First-principles data

orthorhombic BeSiN2 (space group Pna21) | HISS | calculated smallest direct gap: 7.479 eV
tetragonal Al2GaP3 (space group #119) | DFT (PBEsol) | calculated smallest direct gap: 1.721 eV
tetragonal ZnMgO2 (space group #123), uniaxially strained by +1% along [110], zero transverse strain | r²SCANh | calculated smallest direct gap: 4.446 eV; vs measured: ZnMgO2 (alloy, P63mc): band gap 4.5 eV (film)
orthorhombic Al2Ga3AsSb4 (space group #44), ε_[010] = -1.5%, uniaxial | optB88-vdW | calculated smallest direct gap: 0.260 eV
LaSeF (space group R-3m), on the lattice of LaSF | WC | calculated smallest direct gap: 2.661 eV; vs measured: unstrained LaSeF (P4/nmm): band gap 2.2 eV
tetragonal Ga4NAs2Sb (space group #82) | HSEsol+SOC | calculated smallest direct gap: 0.267 eV
trigonal Au3RbTe2 (space group #164) | MS2 | calculated smallest direct gap: 1.986 eV
GaB3As2PSb (space group Cm) | DFT-LDA | calculated smallest direct gap: 0.215 eV
K2NaLiZn2S4 (space group C222) | HSE06 hybrid DFT | calculated smallest direct gap: 3.292 eV
rhombohedral GeSc2Te4 (space group #166) | TASK | calculated smallest direct gap: 1.358 eV
wurtzite beryllium telluride (space group #186), under 1 GPa | DD-r²SCANH | calculated smallest direct gap: 3.902 eV; vs measured: BeTe (F-43m) at ambient pressure: smallest direct gap 4.1 eV (298 K)
rhombohedral Hg3ZnS3Se (space group #160) | HSE06 hybrid DFT | calculated smallest direct gap: 0.382 eV